Calculated properties

monoclinic FeIr2 in C2/m; r2SCAN; largest sphere-integrated spin magnetic moment 3.08 μB
Ti3Ir4In in P4/mmm; r2SCAN; mean ε2 over 800–2500 nm (interband only, no Drude term) 25
monoclinic ScCmCl6 in C2; r2SCAN+rVV10; calculated Eg (direct) 3.93 eV
WSb2S in C2/m; r2SCAN; W-site Vzz -7.92 ×10²¹ V/m²; asymmetry parameter of the electric field gradient at W 0.85; S-site Vzz -3.04 ×10²¹ V/m²; asymmetry parameter of the electric field gradient at S 0.01; magnitude of the S quadrupole coupling constant 5.10 MHz; highest S NQR frequency 2.55 MHz
orthorhombic AsRb in P212121; r2SCAN+rVV10 shifted to the HSE06 gap; index of refraction along a at a wavelength of 589 nm 2.73; refractive index at 589 nm for light polarized along b 2.98; n (E ∥ c, λ = 589 nm) 2.85
Ba2Cd(HPO4)2(H2PO4)2 in P21/c; r2SCAN; V/N 11.6 A^3/atom; vs measured: volume 11.49 Å³/atom (diffraction)
MoRu7 in P-6m2, 99Ru Mössbauer spectrum; r2SCAN; ⟨δ⟩ relative to Ru metal 0.04 mm/s
Sr2Cu2FeAlO7 in Ima2; r2SCAN+U; ΔE_hull 85 meV per atom; D_calc 5.14 g/cm3
cubic Ca2O7Rh2 in Fd-3m; r2SCAN; position of the reflectivity dip 580 nm; reflectance at the dip 11 %
monoclinic C10H10N4O3 in C2; r2SCAN+rVV10; avg. Bader vol. (C) 8.6 Å3; avg. Bader vol. (H) 4.9 Å3; avg. Bader vol. (O) 16.9 Å3; avg. Bader vol. (N) 13.2 Å3
Co2Ni9Pd in P4/mmm; r2SCAN; on-site magnetic moment m_Co 2.08 μB; on-site magnetic moment m_Pd 0.24 μB
orthorhombic IrLiNiO4 in Imma; r2SCAN+U; mh* (∥ b) 0.94 m₀; c-axis hole effective mass 2.1 m₀; hole effective mass along the a axis 2.6 m₀
monoclinic Ba2CeO6Y in P21/c; r2SCAN; V/N 16.8 A^3/atom
monoclinic Cr2HfS4 in C2/m; r2SCAN; shear modulus 37.9 GPa; Young's modulus 97.2 GPa; Poisson coefficient 0.28; D_calc 5.29 g/cm3; inverse volume compressibility 73.5 GPa; A^U 1.2
rhombohedral BiScSe2 in R-3m; r2SCAN+rVV10; Bi-site Vzz 64.5 ×10²¹ V/m²; asymmetry parameter of the electric field gradient at Bi 0.00; magnitude of the Bi quadrupole coupling constant 659 MHz; highest Bi NQR frequency 110 MHz; Sc-site Vzz -1.02 ×10²¹ V/m²; asymmetry parameter of the electric field gradient at Sc 0.00
NaPb2CeS4 in P2/m; r2SCAN+rVV10; closest Ce–S contact distance 2.83 angstrom; closest Na–S contact distance 2.87 angstrom; closest Pb–S contact distance 2.95 angstrom
monoclinic CsHO4S; r2SCAN; elastic tensor component C46 -0.7 GPa
hexagonal GdScZn4 in P6/mmm, Gd-155 Moessbauer spectrometry; r2SCAN; Gd isomer shift relative to the SmPd3 source 0.44 mm/s; Gd quadrupole interaction eQV_zz -5.19 mm/s; Gd-site Vzz -11.8 ×10²¹ V/m²; asymmetry parameter of the electric field gradient at Gd 0.00
C12H16Cl3N8Rh in P-1; r2SCAN+rVV10; ΔE_hull 250 meV per atom; crystal binding energy relative to isolated atoms 4.59 eV/atom; D_calc 1.88 g/cm3
orthorhombic As2Cs2Zr in Ibam; r2SCAN+rVV10; enthalpy of formation -0.89 eV/atom
tetragonal H4K5NS17Sn5Zn4 in I-4m2; r2SCAN+rVV10; band gap pressure coefficient 14.4 meV/GPa; calculated dE_g/d ln V -0.33 eV; calculated volume deformation potential of the minimum direct band gap -0.18 eV; inverse volume compressibility 22.9 GPa
SrZn2In in Pmma; r2SCAN; ε2^inter(3 eV) 10; ε2^inter(5 eV) 4.3
rhombohedral Nb2S4Se2Ti in R3m; HSE06; calculated E_gap 0.00 eV
orthorhombic GaPtY in Pnma; r2SCAN; N(EF) 0.52 per eV per atom